Task: estimate the r2SCAN meta-GGA result for the neutral point defect Zn_Mg (site 2 of 2) in ordered Mg0.6Zn0.4O (I4/mmm) (relative to the pure elements, supercell of 50 atoms).
Answer: formation energy 2.84 eV

Task: estimate the DFT (PBE) result for the neutral point defect Al_i in AgAl3 (P4/mmm) (biaxially strained by -1% in the (001) plane, cell of 32 atoms).
Answer: largest shift of a host atom 2.151 Å

Experiment gives the (10-10) surface of OZn (P63mc) an ionisation energy of 7.82 eV ((10-10) face).
Task: estimate the HSE06@PBE result for the OZn(10-10) surface (8.4 Å thick layer).
Answer: ionization potential 7.34 eV

Task: estimate the PW91 result for L12 Cu3Pt.
Answer: density of states within about 0.2 eV of the Fermi level 0.443 states/eV per atom

Task: estimate the SevenNet-l3i5 (machine-learned potential) result for the Mo3Te3Tl(0001) surface (P63/m) (6.9 Å thick layer).
Answer: surface energy 0.58 J/m²

Q: What does DFT (PBEsol) give for the AsAuTe2(11-20) surface (P3m1) (4.7 Å thick layer)?
A: The mean distance to the nearest neighbour is 2.618 Å, the distance between the film's outermost nuclei is 2.814 Å and the shortest distance between two atoms is 2.599 Å.

Task: estimate the PET-MAD-S 1.6+D3(BJ) (machine-learned potential) result for S3Sr2Zn (Pnma).
Answer: volume 23.2 Å³ per atom

Task: estimate the DFT-LDA result for ordered Al0.5Ga0.5As0.5Sb0.5 (Pm).
Answer: calculated gap between filled and empty levels 0.016 eV